BaGa4Se7 in Pmn21; r²SCAN+rVV10; cell volume per atom 26 A^3/atom; vs experiment: BaGa4Se7 (Pc): volume = 26.01 Å³/atom (93 K, diffraction)
TcAlSi in I4mm; r²SCAN; cell volume per atom 13 A^3/atom
triclinic Sr₃₂Ge₈N₃₁Cl in P1, triclinic; r²SCANh; cell volume per atom 18 A^3/atom
hexagonal Ce₃SbN in P6₃/mmc, hexagonal; r²SCAN; cell volume per atom 24 A^3/atom
CuAsTe in Pnma; r²SCAN+rVV10; cell volume per atom 24 A^3/atom
beta-AgGaO₂; HSE; cell volume per atom 14 A^3/atom; vs experiment: volume = 13.59 Å³/atom (293 K, diffraction)
rhombohedral Ta₈Ni₃Al₁₃ in R-3m, rhombohedral; r²SCAN; cell volume per atom 15 A^3/atom
TlZr3Te2 in P4/mmm; r²SCAN; cell volume per atom 26 A^3/atom
triclinic Na₈CdSb₂O₁₀ in P-1, triclinic; r²SCAN; cell volume per atom 12 A^3/atom
Pt7AuSb16 in P-1; r²SCAN+rVV10; cell volume per atom 23 A^3/atom
AgCuReCl6 in R3; r²SCAN+rVV10; cell volume per atom 22 A^3/atom
tetragonal Be₄ThN₄ in I4/mcm, tetragonal; SCAN; cell volume per atom 9 A^3/atom
trigonal MgInAsTe in P3m1, trigonal; r²SCAN+rVV10; cell volume per atom 31 A^3/atom
Mg14Zn15Al2Si29P60 in I-4; LAK; cell volume per atom 20 A^3/atom
rock-salt ZnO; r²SCAN; cell volume per atom 10 A^3/atom; vs experiment: ZnO (P63mc): volume = 11.90 Å³/atom (298 K, diffraction)
KHf20HTe8 in Pm; r²SCAN; cell volume per atom 27 A^3/atom
Ni9OsPt2 in C2/m; r²SCAN; cell volume per atom 12 A^3/atom
tetragonal PbSn₂O₆ in P4₂/mnm, tetragonal; r²SCAN; cell volume per atom 13 A^3/atom
PaCo2Zn in Fm-3m; r²SCAN; cell volume per atom 16 A^3/atom
tetragonal ZnTh₂N₂ in I4/mmm, tetragonal; r²SCAN; cell volume per atom 21 A^3/atom
Gd2MgHfO6 in P21/c; r²SCAN; cell volume per atom 12 A^3/atom
rhombohedral BO in R-3m, rhombohedral; rev-vdW-DF2; cell volume per atom 13 A^3/atom
tetragonal K₈Tl₃Ta₂O₆F₉ in I4/mmm, tetragonal; r²SCAN; cell volume per atom 18 A^3/atom
Al2S3 in P31c; vdW-DF3-opt2; cell volume per atom 20 A^3/atom
triclinic S₃O₇ in P1, triclinic; r²SCAN; cell volume per atom 17 A^3/atom
tetragonal Ag₁₆Mg₈RuSi₇Se₃₂ in P-42m, tetragonal; HSEsol; cell volume per atom 25 A^3/atom
Mg4Ni3Ga2O10 in C2/m; HSE; cell volume per atom 10 A^3/atom
monoclinic SnO(SeO₄) in C2/c, monoclinic; r²SCAN+rVV10; cell volume per atom 14 A^3/atom
orthorhombic Ti₁₃Ge₂O₃₀ in Pmmm, orthorhombic; r²SCAN; cell volume per atom 11 A^3/atom
rhombohedral Ca₂TeS in R-3m, rhombohedral; r²SCAN+rVV10; cell volume per atom 27 A^3/atom
CdZrO3 in R-3; r²SCAN; cell volume per atom 13 A^3/atom
GdV3O6 in P212121; r²SCAN; cell volume per atom 11 A^3/atom